DFT results

ZrHfO4 in P-4m2, No. 115 (-2% biaxial strain parallel to (001)) was studied in AM05, where its volume equals 10.7 Å³/atom.
W2Ag in Fmmm was studied in EAM (force field), where its volume equals 16.8 Å³/atom.
Within DFT (PBE), rhombohedral barium titanate is found to have a volume of 13.5 Å³/atom. As measured, it has a volume of 12.85 Å³/atom (diffraction).
GeSiO4 in Cc, No. 9 was studied in PET-MAD-S 1.6 (machine-learned potential), where its volume equals 15.5 Å³/atom.
Within GFN1-xTB (tight binding), GeSi5 in P2/m, No. 10 is found to have a volume of 22.3 Å³/atom.
Within DFT (PBE), NbMoN2 in P-3m1, No. 164 (+1% axial strain in the [0001] direction) is found to have a volume of 10.5 Å³/atom.
Within DFT (PBEsol), In4P3As in I-42m, No. 121 is found to have a volume of 26.1 Å³/atom.
Within DFT (PBEsol), WCu in Pmma, No. 51 is found to have a volume of 13.6 Å³/atom.
Within EAM (force field), Re (rhenium) in P63/mmc, No. 194 (+1% axial strain in the [0001] direction) is found to have a volume of 14.8 Å³/atom.
Within PET-OMat-S (machine-learned potential), GaAlAsSb in R3m, No. 160 is found to have a volume of 27.1 Å³/atom.
Within PBE+D3(BJ), Ga2SeS in P3m1, No. 156 is found to have a volume of 23.2 Å³/atom.
Within DFT (PBE), HfRu2N3 in P-3m1, No. 164 is found to have a volume of 10.3 Å³/atom.